DFT results

ZrS3 [P21/m] by DFT-HSE06 => cell volume per atom 22.6 A^3/atom
CoCO3 [R-3c] by r2SCAN+rVV10 => cell volume per atom 9.1 A^3/atom; vs observed: volume = 9.39 Å³/atom (diffraction)
inverse spinel CoGa2O4 [Imma, #74] by RPBE => cell volume per atom 10.9 A^3/atom
Eu3Sb4S9 [Pnma, #62] by DFT (LDA) => cell volume per atom 22.3 A^3/atom; vs observed: volume = 24.77 Å³/atom (diffraction)
B20 PdGa by r2SCAN0 => cell volume per atom 14.5 A^3/atom; vs observed: volume = 14.68 Å³/atom (295 K, diffraction)
2H-WSe2 [P63/mmc] by DFT-PBEsol => cell volume per atom 20.4 A^3/atom; vs observed: volume = 20.15 Å³/atom (diffraction)
trigonal Mg3Bi2 by revPBE+D3 => cell volume per atom 26.5 A^3/atom
β-PbO2 [P42/mnm] by optB88-vdW => cell volume per atom 14.7 A^3/atom; vs observed: volume = 13.88 Å³/atom (diffraction)
rock-salt LaP [Fm-3m] by rev-vdW-DF2 => cell volume per atom 27.3 A^3/atom; vs observed: volume = 27.34 Å³/atom (diffraction)
Mn2Al3Si3O11(OH)3 [P2_1/m, #11] by HSE06+D3 (remark: D3 may have made this false) => cell volume per atom 8.9 A^3/atom; vs observed: volume = 9.33 Å³/atom (diffraction)
CePt [Cmcm] by DFT-HSE06 => cell volume per atom 24.6 A^3/atom; vs observed: volume = 23.78 Å³/atom (diffraction)
K2CuGa3Se6 [C2/c, #15] by B3LYP => cell volume per atom 28.1 A^3/atom; vs observed: volume = 26.18 Å³/atom (293 K, diffraction)
spinel ZnFe2O4 by BLYP => cell volume per atom 11.3 A^3/atom; vs observed: volume = 10.74 Å³/atom (diffraction)
millerite (NiS) [R3m, #160] by MACE-MPA-0 (a learned potential that was trained on PBE), at its own relaxed structure and not DFT's => cell volume per atom 13.9 A^3/atom; vs observed: volume = 14.02 Å³/atom (diffraction)
rock-salt LaTe [Fm-3m, #225] by DFT-HSE06 => cell volume per atom 33.6 A^3/atom; vs observed: volume = 33.11 Å³/atom (diffraction)
LaTe3 [Cmcm, #63] by BLYP (remark: it relaxed far from the starting structure) => cell volume per atom 51.2 A^3/atom
CaZnOS [P6_3mc, #186] by B3LYP => cell volume per atom 18.0 A^3/atom
YB4 [P4/mbm, #127] by r2SCAN+D4 => cell volume per atom 10.0 A^3/atom; vs observed: volume = 10.16 Å³/atom (diffraction)
CsCl-type HfCo by B3LYP => cell volume per atom 16.7 A^3/atom; vs observed: volume = 15.84 Å³/atom (diffraction)
Li2EuGeS4 [I-42m, #121] by DFT-r2SCAN => cell volume per atom 20.6 A^3/atom
half-Heusler HfCoSb [F-43m] by DFT-r2SCAN => cell volume per atom 18.2 A^3/atom
B2 ScAg by vdW-DF3-opt2 => cell volume per atom 19.6 A^3/atom; vs observed: volume = 19.86 Å³/atom (diffraction)
hexagonal CuS by DFT (LDA) => cell volume per atom 15.8 A^3/atom; vs observed: volume = 17.01 Å³/atom (diffraction)
GdCd4O(BO3)3 [Cm] by revPBE => cell volume per atom 12.8 A^3/atom; vs observed: volume = 12.04 Å³/atom (293 K, diffraction)